SrIn2Ga2 (space group I4/mmm) / r2SCAN / net magnetization: 0.00 μ_B/atom
Na2InSn (space group Pmmm, orthorhombic) / PBEsol / density ρ: 4.57 g/cm^3 / Fermi-level density of states: 0.41 per eV per atom
spinel ZnAl2S4 / r²SCAN+rVV10 / mean atomic volume: 17.8 Å³ per atom; vs lab value: volume 17.88 Å³/atom (diffraction)
LiScS2 (space group R-3m, rhombohedral) / r2SCAN / density ρ: 2.69 g/cm^3 / energy relative to competing phases: -84 meV per atom / cohesive energy: 4.90 eV per atom
Cs2GeI3Cl (space group Cmc2_1, orthorhombic) / HSE06 / computed E_g^dir: 2.33 eV
PtSeS (space group R3m, rhombohedral), carriers: electrons, per-atom: 0.1 / PBEsol / T_c at 0.1 e/atom electron doping: 5.5 K / T_c (anisotropic, 0.1 e⁻/atom doping): 5.7 K / λ_ep (electron-doped, 0.1 e⁻/atom): 0.65 / logarithmically averaged phonon energy ħω_log with 0.1 added electrons per atom: 17.1 meV
LiSmSe2 (space group P3m1, trigonal), temperature: 300, carriers: holes, doping: 19 / derived from HSE06 and from r²SCAN's bands with HSE06's correction to the gap (with spin-orbit coupling) (remark: 4f levels left out) / computed SOC-corrected band gap: 2.67 eV
InTe2 (space group P-3m1, trigonal) / r²SCAN+rVV10 / density ρ: 6.81 g/cm^3 / energy relative to competing phases: 115 meV per atom / cohesive energy: 2.79 eV per atom / Fermi-level density of states: 0.54 per eV per atom
rock-salt YP / r2SCAN / mean atomic volume: 22.9 Å³ per atom; vs lab value: volume 22.69 Å³/atom (diffraction)
TlPbTeBr (space group Cmcm, orthorhombic) / r²SCAN+rVV10 / mean atomic volume: 33.5 Å³ per atom
KLiS (space group P4/nmm, tetragonal) / r2SCAN / maximum phonon frequency ω_max at the Gamma point (no NAC): 408 cm^-1 / frequency ω of the phonon with the highest Raman intensity: 135 cm^-1 / Raman scattering efficiency of the strongest peak above 50 cm⁻¹: 32.6 10⁻⁹ per cm and steradian / differential Raman cross-section per unit volume summed over all non-LO lines above 50 cm⁻¹: 77.7 10⁻⁹ per cm and steradian / integrated intensity of the strongest Raman peak relative to the total above 50 cm⁻¹ (LO modes excluded): 42 %
NaLi2Zn3P3 (space group Imm2, orthorhombic) / r²SCAN+rVV10 / ε(0): 15.3
InTe (space group P-3m1, trigonal) / HSE06 / computed band gap E_g: 0.78 eV; vs lab value: InTe (I4/mcm): band gap 0.22 eV (polycrystal, optical absorption)
Rb2PbF6 (space group P6_3mc, hexagonal) / r2SCAN / mean atomic volume: 18.1 Å³ per atom
TiTa3S8 (space group P-3m1, trigonal) / r2SCAN / width of the energy window where the principal components of Re ε differ in sign: 0.47 eV / chroma in the L*a*b* color space: 22 / lightness L*: 69 / CIELAB red–green component: -4 / b* value: 21 / minimum plasma energy over polarizations: 1.05 eV
ScNi (space group Cmcm) / r2SCAN / ΔE_f: -0.44 eV per atom; vs lab value: ScNi (phase not stated): formation enthalpy -89.3 kJ/mol (298 K, high temperature calorimetry)
BaLaCuS3 (space group Cmcm, orthorhombic) / r2SCAN / net magnetization: 0.00 μ_B/atom
Ca4P2O (space group I4/mmm) / r²SCAN+rVV10 (remark: without LO-TO splitting) / ω_max(Γ): 471 cm^-1
CsSiH3 (space group R3m) / r2SCAN / ΔE_f: -0.19 eV per atom
ThB6 (space group Pm-3m, cubic) / r²SCAN, from the optical spectrum / plasma frequency ω_p of the free electrons: 6.57 eV
BaTe3 (space group P-421m) / r²SCAN+rVV10 / density ρ: 6.16 g/cm^3 / energy relative to competing phases: -10 meV per atom / cohesive energy: 3.52 eV per atom
Ba3In9BiTe2 (space group I4/mmm, tetragonal) / r²SCAN+rVV10 / net magnetization: 0.00 μ_B/atom
L10 PdHg / r2SCAN / mean atomic volume: 17.5 Å³ per atom; vs lab value: volume 16.95 Å³/atom (diffraction)
MgTaN2 (space group I4_1/amd, tetragonal) / r²SCAN, for the best-conducting or the mean polarisation / lowest plasmon resonance energy (max-conductivity or avg. polarization): 2.40 eV
PdAu2 (space group I4/mmm, tetragonal) / isotropic Eliashberg theory in PBEsol / isotropic Migdal–Eliashberg critical temperature: 0.0 K
BaPbF6 (space group C2/m, monoclinic) / r2SCAN / mean atomic volume: 14.9 Å³ per atom; vs lab value: BaPbF6 (R-3m): volume 15.08 Å³/atom (diffraction)
ordered Na0.5Li0.5CoS2 (space group P-3m1, trigonal), temperature: 300, bands: hse06, carriers: holes, doping: 19 / strained cells' levels (r²SCAN, without spin-orbit coupling) / deformation potential E_def of the valence band: 0.9 eV
In3AsSe3 (space group Cmc2_1, orthorhombic) / r²SCAN+rVV10 / net magnetization: 0.00 μ_B/atom
rhombohedral CsGeBr3 (space group R3m) / r²SCAN+rVV10 / min. optical phonon freq.: 38 cm^-1 / ω_max(Γ) with LO–TO splitting: 210 cm^-1 / total width Δω of the hyperbolic spectral ranges: 49 cm^-1 / ω_min of the polar optical modes: 38 cm^-1
CaScCo4Si4 (space group P4/mmm, tetragonal) / r2SCAN / net magnetization: 0.00 μ_B/atom
Sm3TaO7 (space group Ama2, orthorhombic) / PBEsol / density ρ: 8.11 g/cm^3
NaCu3S8 (space group R-3, rhombohedral) / r2SCAN / net magnetization: 0.00 μ_B/atom